Compound, Space group, System, experiment, Method, Remark, Result
Zr₄Nb₄Ni, #63, spin-orbit: if heavy, -, anisotropic Eliashberg theory in r2SCAN, -, "anisotropic Eliashberg Tc (r2SCAN, with any spin-orbit correction) 9.8 K"
TiNiSb, #186, -, TiNiSb (F-43m): volume = 16.87 Å³/atom (diffraction), r2SCAN+rVV10, -, volume per atom 16.8 Å3/atom
Ti₇MoN₈, #225, -, -, r²SCAN, -, calculated density 5.91 g/cc; cohesive energy 6.53 eV per atom; density of states at the Fermi energy 0.403 per eV per atom
NaTlO₂, #122, -, -, r2SCAN with spin-orbit coupling, -, "E_inv (r2SCAN, negative for inverted bands) 0.71 eV"
In3GaSe3, Pnnm, -, -, r²SCAN, -, formation energy -0.56 eV per atom
GaAl₂GeO₅N, #8, -, -, HSE, -, net spin moment 0.00 μB per atom
Li₃MgGeP₃(131̄), #9, -, -, r²SCAN, may be polar, E_surf 0.70 J m-2
CaPb₃TeS₃, #221, start: HSE06, -, G0W0 from HSE06 with spin-orbit coupling, -, "energy margin of the class assignment at the G0W0 level 0.15 eV; E_inv (G0W0, negative for inverted bands) 0.15 eV"